When CdInAlO4 (space group R3m) is calculated with PBEsol+D3(BJ) (remark: doubtful: it includes the strain energy of another functional's geometry), the formation energy per atom is -1.99 eV atom⁻¹.
When Nb2P2SeS (space group Imm2) is calculated with DFT-r2SCAN, the average DOS within approximately ±0.4 eV of the Fermi level is 0.450 states/eV per atom.
When the (1 0 0) facet of AgAl₅ (space group C2/m, monoclinic) (film thickness 21.0 Å) is calculated with DFT-r2SCAN, the work function is 4.08 eV.
In the lab, GeSe (orthorhombic (GeS-type, Pnma)) shows an ionisation energy of 5.47 eV (photoemission). When an isolated sheet of α-GeSe (thickness of 4 layers) is calculated with PBE0@PBE, the ionization potential is 5.14 eV.
When the (0 1 0) facet of ordered Hf₀.₅Ti₀.₅Si (space group Pmc2₁, orthorhombic) (film thickness 5.1 Å) is calculated with DFT-PBE, the surface energy per unit area is 2.32 J m⁻².
We ran DFT-PBE on a (001) film of Fe (about 9 Å thick) and found that its average DOS within approximately ±0.2 eV of the Fermi level is 0.969 states/eV per atom, its spin polarisation in the vicinity of the Fermi level is -38.36 % and its maximum spin magnetic moment on a single atom is 2.687 μ_B.
When a Sb-on-Sn substitution in GeN₄SiSn (space group P2₁/m, monoclinic) (1 of 4 replaced) is calculated with PET-OMat-S (machine-learned potential), the energy of substitution is 1.56 eV.
When the (100) surface of Si3C2Ge (space group Imm2) (7.8 Å film) is calculated with DFT-PBE (remark: doubtful: it includes the strain energy of another functional's geometry), the surface energy per unit area is 1.41 J m⁻².